La2Zn3Ga2 (C2/m)
functional: r²SCAN
average DOS within approximately ±0.4 eV of the Fermi level: 0.550 states/eV per atom
arithmetic mean of the Voigt and Reuss shear moduli: 31.02 GPa
VRH Young's modulus: 79.93 GPa
Poisson's ratio from the Hill-averaged bulk and shear moduli: 0.288
polycrystalline longitudinal sound velocity: 3.928 km/s
transverse elastic wave velocity in the polycrystal: 2.142 km/s

Hf4NbC2N3 (I4mm), neutral vacant Nb site (Va_Nb), 50-atom cell, from the pure elements
functional: r2SCAN+SOC
remark: doubtful: it includes the strain energy of another functional's geometry
energy of formation: 3.8 eV

Mo-Zn compound Mo2Zn, (10-10)-oriented slab, about 12 Å thick ({211} on the underlying cubic axes)
functional: PBEsol
average DOS within approximately ±0.2 eV of the Fermi level: 0.750 states/eV per atom

indium gallium nitride InGa3N4 (R3m)
functional: TASK
calculated largest gap near E_F: 1.490 eV
calculated energy separation between the highest filled and lowest empty states: 1.490 eV
experiment: InGa3N4 (alloy, P63mc): band gap 2.55 eV (film, 105 nm, 295 K, optical transmission)

La-Pd-Pb compound LaPdPb (P-62m), (10-10) facet, 13.4 Å film
functional: PBEsol
average DOS within approximately ±0.2 eV of the Fermi level: 0.557 states/eV per atom

Tl5Cl3Br2 (C2/m), O atom occupying a Cl lattice site (O_Cl) (6-fold site), 16.7% O
functional: HSE06
calculated largest gap near E_F: 1.659 eV
calculated energy separation between the highest filled and lowest empty states: 1.298 eV
total spin magnetic moment of the cell: 1 μ_B
maximum spin magnetic moment on a single atom: 0.548 μ_B

Hf-Co-Ga compound HfCo4Ga3 (P4/mmm)
functional: MS2
average volume per atom: 12 A^3/atom

Ta-Nb-W-Mo compound Ta2NbW3Mo6 (Immm), (001) facet, 6.7 Å film
functional: PBEsol
electron work function: 4.8 eV

hafnium zirconium tantalum sulfide HfZrTaS6 (P312)
functional: TM
remark: doubtful: it includes the strain energy of another functional's geometry
formation enthalpy: -1.5 eV per atom

Ba3AsPS8 (P3m1)
functional: PBE0-1/3
remark: doubtful: it includes the strain energy of another functional's geometry
mixing energy relative to Ba3P2S8 and Ba3As2S8 in the P-3m1 structure: 1.963 meV atom⁻¹

In2Ga2AlAs5 (I-4m2), neutral Ga vacancy, 30-atom cell
functional: r2SCAN+D4
calculated largest gap near E_F: 0.742 eV
calculated energy separation between the highest filled and lowest empty states: 0.000 eV

cesium sodium carbide CsNaC2 (Pbcm)
functional: mBEEF
calculated largest gap near E_F: 3.876 eV
calculated energy separation between the highest filled and lowest empty states: 3.876 eV

Mg4SnSiO8 (P3m1)
functional: DD-PBE0
calculated largest gap near E_F: 6.367 eV
calculated energy separation between the highest filled and lowest empty states: 6.367 eV

PdIn2 (Fm-3m)
functional: HISS
average DOS within approximately ±0.2 eV of the Fermi level: 0.310 states/eV per atom
average Fermi velocity: 14.37 10⁵ m/s

rock-salt SnTe (Fm-3m), S substituting for Te, 6.25% S
functional: r²SCAN
a-axis length: 6.387 Å
average bond length at the dopant site (6 nearest neighbors): 3.131 Å
ΔV/V (per-atom volumes): 0.534 %

YScCSe (P63mc), neutral vacant Se site (Va_Se), 32-atom cell
functional: r²SCAN
average outward relaxation of the first-neighbor shell around the defect: 0.039 Å
maximum displacement of a host atom from its unrelaxed position: 0.054 Å

Ag2Ga2Se3Te (C2), Sn substituting for Ga, 1 in 8
functional: WC
remark: doubtful: it includes the strain energy of another functional's geometry
ΔE_sub: 1.1 eV

CaIrO3 (Cmcm), (110) surface, 9.0 Å film
functional: BLYP
remark: doubtful
net magnetization: 0.0 μB/atom

alpha-PbO (P4/nmm), Mo substituting for Pb, 1 in 16
functional: r2SCAN+rVV10
total spin magnetic moment of the cell: 2 μ_B

Mo-W-Pt-Cu compound Mo2WPt6Cu3 (Cmmm)
functional: r²SCAN
Mo–neighbour distance averaged over the 12 closest atoms: 2.749 Å

Lu4HfN4 (I4/m)
functional: r²SCAN
formation enthalpy: -1.8 eV per atom

scandium titanium arsenide Sc4TiAs5 (I4/m), (100) facet, 8.4 Å film
functional: r²SCAN
average distance from each atom to its closest neighbor: 2.593 Å
film thickness (nucleus to nucleus): 8.060 Å
closest atom–atom distance: 2.434 Å

La-Pd-Cu-Al compound La2PdCu3Al4 (P-4m2), neutral antisite La on the Pd sublattice (La_Pd), 40-atom cell
functional: LDA
average DOS within approximately ±0.4 eV of the Fermi level: 0.619 states/eV per atom

fergusonite yttrium niobate (C2/c), Ca atom occupying a Nb lattice site (Ca_Nb), 1 in 8
functional: r²SCAN
total spin magnetic moment of the cell: 3 μ_B
maximum spin magnetic moment on a single atom: 0.741 μ_B